First-principles data

Calculations on sodium oxide (Na2O) in No. 227 (under biaxial strain of +1% in the (111) plane) with DFT-PBEsol yield a volume of 41.3 Å³ per atom. In experiments on unstrained Na2O (Fm-3m), the volume is 14.25 Å³/atom (diffraction).